Calculated properties

At the DFT-PBEsol level, a (11-20) slab of ordered InAs0.8Sb0.2 (R3m, #160) (6.6 Å film) shows a calculated lowest direct bandgap of 0.556 eV.
According to DFT (r2SCAN), a (11-20) slab of ordered AlP0.25As0.5Sb0.25 (P3m1, #156) (8.2 Å film) has a calculated lowest direct bandgap of 1.640 eV.
At the DFT (r2SCAN) level, the (100) surface of Sr2TiSnO6 (I4/m) (8.4 Å film) shows a calculated lowest direct bandgap of 2.941 eV.
At the HSE06@PBE level, Mg1 O2 Pb1 (P4/nmm, #129) shows a calculated lowest direct bandgap of 2.848 eV.
As measured, bulk CdS (sphalerite, F-43m) has a band gap of 2.42 eV (298 K). At the HSE06@PBE level, a (110) slab of cubic CdS (F-43m, #216) (12.6 Å film) shows a calculated lowest direct bandgap of 2.293 eV.
In experiments on bulk Sr2MgWO6 (I4/m), the optical gap is 3.6 eV (onset of absorption, approximate). According to DFT-PBE, a (100) slab of double perovskite Sr2MgWO6 (I4/m, #87) (8.3 Å film) has a calculated lowest direct bandgap of 1.882 eV.
Measurements on bulk As1 Ga1 (sphalerite, F-43m) find a band gap of 1.42 eV (298 K). According to hybrid DFT (HSE06), a (110) slab of As1 Ga1 (4.0 Å film) has a calculated lowest direct bandgap of 2.513 eV.
According to HSE06@PBE, a (100) slab of C1 Li2 Sr2 Te1 (Pmn2_1, #31) (8.2 Å film) has a calculated lowest direct bandgap of 0.649 eV.
As measured, bulk Al2O3 (α (corundum), R-3c) has a band gap of 9.0 eV (approximate value). According to DFT (LDA), a (100) slab of theta-Al2O3 (5.8 Å film) has a calculated lowest direct bandgap of 4.092 eV.
When In0.5Al0.5N (alloy, wurtzite, P63mc) is measured, the optical gap is 2.56 eV (film, sputtered on sapphire, degenerate n-type 10^20-10^21 cm-3, Burstein-Moss shifted). At the DFT-PBEsol level, a (11-20) slab of ordered In0.5Al0.5N (R3m, #160) (5.0 Å film) shows a calculated lowest direct bandgap of 0.645 eV.
According to DFT (r2SCAN), ordered Sn0.5Ge0.5O2 (Cmmm, #65) has a calculated lowest direct bandgap of 1.629 eV.
At the DFT-PBEsol level, ordered Ga0.5Al0.5N (P3m1, #156) shows a calculated lowest direct bandgap of 2.659 eV.
At the hybrid DFT (HSE06) level, a (010) slab of Al2 Ga1 N4 Y1 (C2/m, #12) (7.7 Å film) shows a calculated lowest direct bandgap of 0.781 eV.
According to DFT (LDA), a sheet of HfSeS (P3m1) (1 layer) has a calculated lowest direct bandgap of 1.455 eV.
According to HSE06@PBE, a 2D slab of ordered Sn0.5Ge0.5Se (Pmc2_1, #26) (3 layers) has a calculated lowest direct bandgap of 1.248 eV.
Experimentally, bulk CsI (B2 (CsCl-type), Pm-3m) has a band gap of 6.3 eV. At the HSE06+D3(BJ) level, the (001) surface of CsI (Fm-3m) (11.7 Å film) shows a calculated lowest direct bandgap of 4.820 eV.
In the lab, bulk SnSe (orthorhombic layered Pmcn, Pnma) shows a smallest direct gap of 1.05 eV (300 K, polarised white-light reflection/transmission). According to HSE06@PBE, a 2D slab of α-SnSe (Pnma, #62) (2 layers) has a calculated lowest direct bandgap of 1.659 eV.
According to HSE06@PBE, a (11-20) slab of ordered Ca0.5Sr0.5F2 (R-3m, #166) (4.0 Å film) has a calculated lowest direct bandgap of 7.892 eV.
According to RPBE+D3, Ba1 F4 Sn1 (P4/nmm, #129) has a calculated lowest direct bandgap of 3.646 eV.
At the HSE06@PBE level, a (010) slab of ordered Hf0.5Zr0.5Se2 (P2_1/m, #11) (5.9 Å film) shows a calculated lowest direct bandgap of 1.644 eV.
At the PBE0@PBE level, a (11-20) slab of F4 Na1 Y1 (R-3m, #166) (3.9 Å film) shows a calculated lowest direct bandgap of 9.494 eV.
According to DFT-PBEsol, a 2D slab of I1 O1 Y1 (P4/nmm, #129) (3 layers) has a calculated lowest direct bandgap of 3.610 eV.
According to hybrid DFT (HSE06), ordered AlP0.4As0.6 (I-4m2, #119) has a calculated lowest direct bandgap of 2.288 eV.
When TeO2 (P41212) is measured, the smallest direct gap is 3.79 eV (alpha-TeO2 (paratellurite), powder, diffuse reflectance spectroscopy). According to DFT-PBEsol, α-TeO2 (P4_12_12, #92) has a calculated lowest direct bandgap of 2.926 eV.